Within DFT-LDA, PbBi₂Ca (space group P4/mmm, no. 123) (uniaxially strained by +1% along [100]) is found to have a calculated band-gap energy of 0.00 eV.
SnCu₂MgTe₄ (space group I4̄, no. 82) was studied in PET-MAD-S 1.6 (machine-learned potential), where its bulk modulus B0 equals 45 GPa.
As measured, CrSr2N3 (P-1) at ambient pressure has a volume of 15.60 Å³/atom (173 K, diffraction). CrSr₂N₃ (space group P1̄, no. 2) (P = 12 GPa) was studied in MS2, where its atomic volume equals 14.1 Å^3/atom.
ZrHfGeSiO₈ (space group P1̄, no. 2) was studied in PET-MAD-S 1.6 (machine-learned potential), where its atomic volume equals 10.6 Å^3/atom.
In the lab, HfS3 (P21/m) shows an optical gap of 1.95 eV (ZrSe3 type, diffuse reflectance spectroscopy). HfS₃ (hafnium trisulfide) (space group P2₁/m, no. 11) was studied in HSE06 hybrid DFT, where its calculated band-gap energy equals 1.91 eV.
Within r2SCAN meta-GGA, Sn₂CuAg₅ (space group Pmm2, no. 25) is found to have a density of states within about 0.2 eV of the Fermi energy of 0.260 states/eV per atom.
In2B2AsSb3 (space group Pmm2) was studied in PBEsol+D3(BJ), where its calculated band-gap energy equals 0.00 eV.
FeMg₃Si₂O₈ (space group Pmc2₁, no. 26) ((001)-plane biaxial strain: +2%) was studied in MACE-MPA-0 (machine-learned potential), where its atomic volume equals 11.2 Å^3/atom.
Ni₆FeMn (space group P4/mmm, no. 123) ((001)-plane biaxial strain: -3.6%) was studied in MEAM (force field), where its atomic volume equals 10.9 Å^3/atom.
MoSTe (space group P3m1, no. 156) ((0001)-plane biaxial strain: +0.5%) was studied in PBE+D3(BJ), where its calculated band-gap energy equals 0.00 eV.
Within AM05, Ta₃Nb₂C₅ (space group R3m, no. 160) is found to have a density of states within about 0.2 eV of the Fermi energy of 0.441 states/eV per atom.
Within DFT (PBEsol), Co₂Mo (space group Fd3̄m, no. 227) ((001)-plane biaxial strain: +1.2%) is found to have a net spin moment of 0.47 Bohr magnetons per atom.
CoMoSiGe (space group Pmm2, no. 25) was studied in PET-OMat-S (machine-learned potential), where its bulk modulus B0 equals 178 GPa.
Within DFT (PBEsol), ZrHf₂Y (space group Pmm2, no. 25) (uniaxially strained by +1.2% along [001]) is found to have a first-shell Hf bond distance (max.) of 3.436 Å and an average lateral strain of -0.277 %.
In experiments on GaP (F-43m), the electron mass is 0.34 m_e (minimum on [100] axis, liquid-helium temperature). Within WC, zinc blende gallium phosphide is found to have a conduction-band effective mass of 0.32 m_e.
Within PBE+D3(BJ), SnMgS2 (space group I4mm) is found to have a bulk modulus B0 of 56 GPa.